First-principles data

- CsCeCdSe3 [Cmcm]: vdW-DF3-opt2 average volume per atom 32.4 Å3/atom; vs observed: volume = 32.91 Å³/atom (153 K, diffraction)
- MgCr2O4 [Cmcm]: DFT-r2SCAN lattice constant a 2.841 Å, c-axis lattice parameter 9.669 Å; vs observed: a = 2.851, b = 9.489, c = 9.679 Å (powder, X-ray diffraction, on the paper's own axes)
- CrLiGe₂O₆ pyroxene: vdW-DF3-opt2 (remark: in its own antiferromagnetic order) net magnetic moment μ 0.00 μB per atom
- Ba2EuSbO6 [Fm-3m]: r²SCAN+rVV10 net magnetic moment μ 0.60 μB per atom
- SnSr₂Se₅ [P2₁2₁2, #18]: HSE06+D3 formation energy per atom -1.41 eV/atom
- α-Mn₃O₄: DFT-PBE spin magnetic moment of Mn 3.74 μ_B; vs observed: ordered moment = 4.2 μB (give or take 0.1, for Mn²⁺ on the tetrahedral site, the largest, at 10 K, by neutron diffraction, on a powder of the natural mineral)
- rocksalt VO: optB86b-vdW (remark: in its own antiferromagnetic order) net magnetic moment μ 0.00 μB per atom
- ICl [P21/c]: DFT-PBE (remark: it relaxed far from the starting structure) formation energy per atom -0.19 eV/atom; vs observed: formation enthalpy = -0.183 eV/atom (α, 298 K)
- chalcopyrite CuAlSe2 [I-42d], on the r2SCAN structure: HSE06 with spin-orbit coupling theoretical lowest direct bandgap 2.24 eV; vs observed: band gap = 2.6 eV
- C15 Fe₂Zr [Fd3̄m, #227]: r²SCANh net magnetic moment μ 1.30 μB per atom; vs observed: saturation moment per atom = 1.153 μB (single crystal, 4.2 K, saturation magnetization)
- orthorhombic ZnGeN2 [Pna21]: optB88-vdW theoretical band-gap energy 1.69 eV; vs observed: band gap = 3.4 eV (vapor-liquid-solid grown, photoluminescence)
- CdGeP₂ chalcopyrite, with r2SCAN cell and atomic positions: B3LYP theoretical lowest direct bandgap 1.85 eV; vs observed: band gap = 1.72 eV (chalcopyrite, 300 K, direct, undoped)